Simulation summary

Task: estimate the DFT (r2SCAN) result for CsNa3LiCa2Lu9O18 in Cm.
Answer: shear modulus G 30 GPa and modulus of elasticity 79 GPa

Task: estimate the the study of doping limits (r2SCAN+rVV10, against HSE06's band edges) result for LiCuSiS3 in Cc.
Answer: n-type doping limit (E_CBM − E_F) 1.28 eV

Task: estimate the r2SCAN+rVV10 result for mercury selenide (HgSe) in P1, #1.
Answer: cell volume per atom 29.2 Å³ per atom
When HgSe (F-43m) is measured, the volume is 28.15 Å³/atom (diffraction).

Q: What does r2SCAN+rVV10 give for the (331) face of cesium silver neodymium chloride (Cs₂AgNdCl₆) in Fm-3m, #225 (remark: perhaps lowered by a distortion)?
A: The E_surf is 0.32 J/m^2.

Q: What does DFT (r2SCAN) give for titanium manganese germanide (TiMnGe) in P-62m, #189?
A: The average vacancy-set energy is 1.59 eV.

Task: estimate the DFT (r2SCAN) result for platinum tungsten nitride (PtW₂N₃) in P-6m2, #187.
Answer: cell volume per atom 11.0 Å³ per atom

Q: What does DFT (r2SCAN) give for a neutral O monovacancy in calcium lead magnesium oxide (CaPb₂MgO₆) in R3, #146 (O-rich growth conditions)?
A: The ΔE_f is 2.15 eV.

Q: What does DFT (r2SCAN) give for the Tm-Y-Bi compound TmYBi₂ in P-3m1, #164?
A: The cell volume per atom is 31.7 Å³ per atom.

Q: What does HSE06+D3 give for MgZn₃(SeH)Se₃Cl in P2₁/m, #11?
A: The net magnetization is 0.00 Bohr magnetons per atom.

Task: estimate the the study of doping limits (r2SCAN, against HSE06's band edges) result for Zn2Au3TaO6 in C2/m.
Answer: lowest Fermi level attainable by p-type doping, referenced to the VBM -0.52 eV and n-type doping limit (E_CBM − E_F) 1.77 eV

Task: estimate the DFT (r2SCAN) result for the Co-Ga compound CoGa₂ in P4/mmm, #123.
Answer: bulk modulus 133 GPa

Task: estimate the DFT (r2SCAN) result for Ni₂GeAs in P-6m2, #187.
Answer: ρ_calc 7.93 g/cm^3, E_compound − E_competing phases 5 meV atom⁻¹, cohesive energy (E_coh) 4.29 eV/atom and total DOS at the Fermi energy 0.58 per eV per atom

Q: What does r2SCAN+U, scaled to measurement give for La₂MgSiO₆ in R-3, #148?
A: The Mn²⁺ emission energy (r2SCAN+U) is 1.62 eV.

Task: estimate the PBEsol against the same mixture relaxed again result for CsBe₂ScAl₆V₂O₁₈ in R-3m, #166 (compare: mixture).
Answer: PBEsol energy relative to the mixture of competing phases 42 meV atom⁻¹

Task: estimate the DFT (r2SCAN) result for yttrium gallium oxide (Y₁₂Ga₃O₅) in Ia-3d, #230.
Answer: max. atomic moment 0.09 μ_B, μ_0M_s 0.00 T and absolute spin polarisation at the Fermi level 0.00 %

Q: What does HSEsol give for Cs₁₄Ag₇Bi₆AuCl₄₂ in P-1, #2?
A: The cell volume per atom is 30.4 Å³ per atom.

Q: What does DFT (r2SCAN) give for cesium strontium iridium silicide (CsSr₂Ir₂Si₇) in Cmcm, #63?
A: The cell volume per atom is 21.2 Å³ per atom.

Q: What does the study of doping limits (r2SCAN, against HSE06's band edges) give for scandium aluminum nitride (ScAl₃N₄) in I-42m, #121?
A: The lowest Fermi level attainable by p-type doping, referenced to the VBM is 0.88 eV and the n-type doping limit (E_CBM − E_F) is -1.29 eV.

Q: What does DFT (r2SCAN) give for the SmAl₄C₃N (0001) surface in P-3m1, #164?
A: The adsorption energy of intact CH₄ (r²SCAN) is -0.17 eV.

Q: What does DFT (r2SCAN) give for lithium indium vanadium oxide (Li₃InV₂O₈) in P1, #1?
A: The shear modulus G is 19 GPa and the modulus of elasticity is 50 GPa.

Task: estimate the hybrid DFT (HSE06) result for GeS₂ in Ibam, #72.
Answer: calculated band gap 3.03 eV
Measurements on GeS2 (amorphous) find an optical gap of 3.15 eV.

Task: estimate the DFT (r2SCAN) result for Mn2Os3Si in Immm.
Answer: enthalpy of formation -0.25 eV/atom

Q: What does r2SCANh give for La₈PdTa₆MoO₃₂ in P1, #1?
A: The enthalpy of formation is -3.25 eV/atom.

Task: estimate the DFT (LDA) result for a neutral Sn monovacancy in Sc-Pd-Sn compound ScPdSn in F-43m, #216 (Sn-rich growth conditions).
Answer: ΔE_f 3.06 eV